First-principles data

1. Li₂N₂S₃O₃ (space group C2), uniaxial strain ∥ [100]: +2%: PBE+D3 average electron effective mass 1.34 mₑ
2. 3C-silver: DFT-LDA average Fermi velocity 14.65 10⁵ m/s, Voigt–Reuss–Hill shear modulus 37.90 GPa, VRH-averaged elastic modulus E 103.8 GPa, C11 155.9 GPa, C12 120.5 GPa, C44 62.76 GPa; vs experimental value: shear modulus 29.5 GPa, Young's modulus 80 GPa (fcc, 293 K), C11 124 GPa (single crystal, 300 K), C12 90.7 GPa (single crystal), C44 46.12 GPa (single crystal, 293 K, adiabatic)